First-principles data

| formula | space group | case | method | result | observed |
|---|---|---|---|---|---|
| willemite-II silicon nitride | - | at a pressure of 6 GPa | PBEsol | lattice constant a 6.410 Å; density 3.538 g/cm³; mean distance to the nearest neighbour 1.736 Å; shortest distance from N to its first shell of neighbours 1.736 Å; longest distance from N to its first shell of neighbours 1.736 Å; change in volume -2.186 % | Si3N4 (β, P63/m) at ambient pressure: density 3.2 g/cm³ (whisker) |
| Ti₂CSi | Pmmn | at a pressure of 12 GPa | PBE | lattice constant a 2.938 Å; lattice constant b 4.701 Å; lattice constant c 7.186 Å; density 4.545 g/cm³; mean distance to the nearest neighbour 2.150 Å; mean distance from the Ti site to its first shell of neighbours 2.155 Å | - |
| GeSe (germanium selenide) | - | freestanding sheet | PBEsol | lattice constant a 3.940 Å; lattice constant b 4.062 Å; mean distance to the nearest neighbour 2.508 Å; height between the outermost atoms 2.649 Å | - |
| Sn₅S₄Se₆ | P3̄m1 | - | rev-vdW-DF2 | lattice constant a 3.794 Å; lattice constant c 30.00 Å; density 5.308 g/cm³; mean distance to the nearest neighbour 2.680 Å | - |
| Ta2NbN3 | P-62m | +3% uniaxial strain along [0001] | PBEsol | lattice constant a 5.154 Å; lattice constant c 5.967 Å; density 12.02 g/cm³; mean distance to the nearest neighbour 2.077 Å; shortest distance from Ta to its first shell of neighbours 2.026 Å; longest distance from Ta to its first shell of neighbours 2.170 Å | - |
| InGa₄AlP₆ | R3 | ε_biax = -1% in the (0001) plane | PBEsol | lattice constant a 6.666 Å; lattice constant c 19.31 Å; density 4.067 g/cm³; mean distance to the nearest neighbour 2.355 Å; shortest distance from Ga to its first shell of neighbours 2.327 Å; longest distance from Ga to its first shell of neighbours 2.386 Å | - |
| InGa₂Al₂Sb₅ | R3m | ε_biax = +2% in the (0001) plane | PBE | lattice constant a 4.547 Å; lattice constant c 54.13 Å; density 4.713 g/cm³; mean distance to the nearest neighbour 2.718 Å; shortest distance from Al to its first shell of neighbours 2.690 Å; longest distance from Al to its first shell of neighbours 2.755 Å | - |
| NiPt | R-3m | -1.2% uniaxial strain along [0001] | PBEsol | lattice constant a 2.687 Å; lattice constant c 12.40 Å; density 16.30 g/cm³; mean distance to the nearest neighbour 2.584 Å; shortest distance from Ni to its first shell of neighbours 2.584 Å; longest distance from Ni to its first shell of neighbours 2.687 Å | - |
| omega-phase titanium | - | ε_biax = -0.8% in the (112̄0) plane | LDA | lattice constant a 4.432 Å; lattice constant c 2.748 Å; density 5.063 g/cm³; mean distance to the nearest neighbour 2.610 Å; shortest distance from Ti to its first shell of neighbours 2.540 Å; longest distance from Ti to its first shell of neighbours 2.919 Å | unstrained Ti (hexagonal, P63/mmc): density 4.54 g/cm³; unstrained Ti (ω, P6/mmm): a = 4.625, c = 2.813 Å |
| Na₂In₂GeS₆ | Cc | +0.8% axial strain in the [001] direction | PBEsol | lattice constant a 12.03 Å; lattice constant b 7.894 Å; lattice constant c 12.37 Å; density 3.231 g/cm³; mean distance to the nearest neighbour 2.407 Å; shortest distance from Ge to its first shell of neighbours 2.217 Å | Na2In2GeS6 (Cc): a = 12.165, b = 7.821, c = 12.236 Å (single crystal, 293 K, single-crystal X-ray diffraction, on the paper's own axes); unstrained Na2In2GeS6 (monoclinic, Cc): density 3.256 g/cm³ (from X-ray cell) |
| ZrRuN₂ | R3̄m | ε_biax = -2% in the (0001) plane | PBE | lattice constant a 3.251 Å; lattice constant c 13.68 Å; density 8.761 g/cm³; mean distance to the nearest neighbour 2.176 Å; shortest distance from N to its first shell of neighbours 2.154 Å; longest distance from N to its first shell of neighbours 2.241 Å | - |
| Cs2Sn2Cl3Br3 | Pmm2 | +1.2% biaxial strain in the (001) plane | r2SCAN | lattice constant a 5.771 Å; lattice constant b 8.241 Å; lattice constant c 8.024 Å; density 3.695 g/cm³; mean distance to the nearest neighbour 2.955 Å; shortest distance from Br to its first shell of neighbours 2.778 Å | - |
| Al8AsP3Sb4 | R3m | at 4.5 GPa | PBEsol | lattice constant a 8.080 Å; lattice constant c 19.93 Å; density 3.848 g/cm³; mean distance to the nearest neighbour 2.415 Å; shortest distance from P to its first shell of neighbours 2.338 Å; longest distance from P to its first shell of neighbours 2.419 Å | - |
| chalcopyrite copper gallium diselenide | I4̄2d | +0.5% axial strain in the [001] direction | PBEsol | lattice constant a 5.559 Å; lattice constant c 11.13 Å; density 5.623 g/cm³; mean distance to the nearest neighbour 2.395 Å; shortest distance from Ga to its first shell of neighbours 2.435 Å; longest distance from Ga to its first shell of neighbours 2.435 Å | unstrained CuGaSe2 (chalcopyrite, I-42d): a = 5.596, c = 11.004 Å, density 5.56 g/cm³ |
| Nb3Mo3PtAl | R3 | -1% uniaxial strain along [0001] | PBE | lattice constant a 7.231 Å; lattice constant c 8.690 Å; density 9.983 g/cm³; mean distance to the nearest neighbour 2.595 Å; shortest distance from Mo to its first shell of neighbours 2.521 Å; longest distance from Mo to its first shell of neighbours 3.140 Å | - |
| GaAl2PAs2 | P3m1 | +0.5% uniaxial strain along [0001] | PBEsol | lattice constant a 3.960 Å; lattice constant c 9.747 Å; density 3.820 g/cm³; mean distance to the nearest neighbour 2.414 Å; shortest distance from Al to its first shell of neighbours 2.381 Å; longest distance from Al to its first shell of neighbours 2.465 Å | - |